Formula & Symmetry & System & Functional & Remark & Result & measured \\
\hline
Ga$_{5}$Sb$_{3}$Te$_{3}$ & #25 & - & DFT-HSE06 & - & calculated band gap 0.71 eV & - \\
LiMgLaPd$_{2}$ & #119 & - & PET-OMAD-S (machine-learned potential) & - & formation energy from the elements -0.59 eV/atom & - \\
Nb$_{8}$Ag & #139 & - & r2SCAN+SOC & - & average volume per atom 18.0 Å³/atom & - \\
InSb & #63 & +2.4% biaxial strain in the (010) plane & r2SCAN+D3(BJ) & - & density of states within about 0.4 eV of the Fermi energy 0.399 states/eV per atom & - \\
SrSiO3 & Pm-3m & at 15 GPa & DFT-r2SCAN & without LO-TO splitting & highest Γ-point phonon frequency 711 cm^-1 & - \\
Na$_{2}$LiMoF$_{6}$ & #225 & - & LDA (VWN) & - & net magnetization 0.30 μB per atom & - \\
BeO & #136 & +1% uniaxial strain along [001] & DFT (LDA) & - & calculated smallest direct gap 7.166 eV & unstrained BeO (P63mc): band gap 10.6 eV \\
Lu$_{3}$ScB$_{8}$ & #191 & - & DFT-r2SCAN & - & average volume per atom 10.9 Å³/atom & - \\
Sc2ZnGeO6 & R-3 & - & MS1 & - & average volume per atom 11.0 Å³/atom & - \\
BaSr$_{3}$Te$_{4}$ & #221 & - & DFT-HSE06 & - & calculated smallest direct gap 2.433 eV & - \\
MgSe & #160 & +0.8% uniaxial strain along [1-100] & DFT-r2SCAN & without LO-TO splitting & highest Γ-point phonon frequency 316 cm^-1 & - \\
MgPd2Ga & P4/mmm & - & DFT-PBEsol & - & average volume per atom 14.9 Å³/atom & - \\
cubic perovskite SrFeO$_{3}$ & #221 & - & SCAN+rVV10 & - & density of states within about 0.4 eV of the Fermi energy 0.176 states/eV per atom; spin polarization around the Fermi energy 0.98 %; highest spin moment of any atom 3.295 Bohr magnetons & ordered moment 2.7 μB (cubic perovskite, for Fe, 77 K, stoichiometric, helical order) \\
Lu2NbPO8 & P-42m & - & DFT-r2SCAN & - & formation energy from the elements -3.24 eV/atom & - \\
CdSnSSe & #187 & - & PET-MAD-S 1.6 (machine-learned potential) & without LO-TO splitting & highest Γ-point phonon frequency 234 cm^-1 & - \\
CdTlP$_{3}$O$_{6}$ & #146 & - & SevenNet-0 (machine-learned potential) & - & average volume per atom 18.1 Å³/atom & - \\
CaFe2Al3 & P4/mmm & - & DFT-r2SCAN & - & mass density 3.960 g/cm^3; mean nearest-neighbour (NN) spacing 2.661 Å; unit-cell edge length a 3.107 Å; lattice constant c 10.11 Å; average Fe-site bond length (8 nearest neighbors) 2.575 Å & - \\
Cs2Mg2SbBi & P4mm & - & DFT-PBEsol & - & average volume per atom 36.4 Å³/atom & - \\
Li$_{5}$Se & #189 & - & DFT-r2SCAN & - & mass density 1.805 g/cm^3; mean nearest-neighbour (NN) spacing 2.737 Å; unit-cell edge length a 5.264 Å; lattice constant c 4.357 Å; average Li-site bond length (12 nearest neighbors) 2.938 Å & - \\
NaCl-type SrO & - & -2.4% biaxial strain in the (110) plane & DFT-PBEsol & - & calculated band gap 3.01 eV & unstrained SrO (Fm-3m): band gap 5.7 eV \\
Na$_{4}$AuI$_{2}$Cl & #10 & - & DFT-PBEsol & - & Hill shear modulus 10.01 GPa; Hill Young's modulus E$_{H}$ 25.57 GPa; Poisson's ratio (Voigt–Reuss–Hill average) 0.278; longitudinal acoustic velocity (polycrystalline average) 2.773 km s⁻¹; v$_{t}$ (polycrystal) 1.538 km s⁻¹ & - \\
Ru$_{4}$GeSi & #123 & - & MACE-MPA-0 (machine-learned potential) & without LO-TO splitting & highest Γ-point phonon frequency 362 cm^-1 & - \\
Ta$_{4}$GeP$_{3}$ & #5 & - & OFR2 & - & density of states within about 0.4 eV of the Fermi energy 0.472 states/eV per atom & - \\
Ir5RhSi4 & C2/m & +1.2% biaxial strain in the (001) plane & DFT-r2SCAN & - & density of states within about 0.2 eV of the Fermi energy 0.216 states/eV per atom; strain-induced change in total energy 6.553 meV per atom; average of the two in-plane principal stresses (tension taken as positive) 6.109 GPa & - \\
YMoGa & #129 & - & DFT-PBEsol & - & average volume per atom 19.7 Å³/atom & - \\
Cd$_{5}$SeTe$_{4}$ & #160 & -1% biaxial strain in the (0001) plane & rev-vdW-DF2 & - & calculated smallest direct gap 0.225 eV & unstrained Cd5SeTe4 (alloy, F-43m): band gap 1.43 eV (photoluminescence) \\
pyrite-type SiN$_{2}$ & - & +1% uniaxial strain along [110] & DFT-r2SCAN & - & wavenumber of the lowest-lying optical phonon at the Brillouin zone centre (negative if imaginary) 414.0 cm^-1; average ε$_{∞}$ 5.227; directionally averaged long-wavelength refractive index 2.286 & - \\
Ta$_{2}$V$_{3}$CN$_{4}$ & #156 & - & MACE-MPA-0 (machine-learned potential) & without LO-TO splitting & highest Γ-point phonon frequency 490 cm^-1 & - \\
Mg2GaBiO6 & R3 & - & SevenNet-l3i5 (machine-learned potential) & without LO-TO splitting & highest Γ-point phonon frequency 583 cm^-1 & - \\
Ti$_{4}$AlSnC$_{2}$ & #187 & - & r2SCAN+SOC & - & density of states within about 0.2 eV of the Fermi energy 0.344 states/eV per atom & - \\
ZrAuAg$_{2}$ & #119 & - & EAM (force field) & doubtful: it relaxed to a cell whose proportions differ from the given one's by over 8% & compression modulus 117 GPa & - \\
MgHg$_{2}$ZnSe$_{4}$ & #160 & +0.8% uniaxial strain along [0001] & DFT-HSE06 & - & calculated band gap 0.92 eV & - \\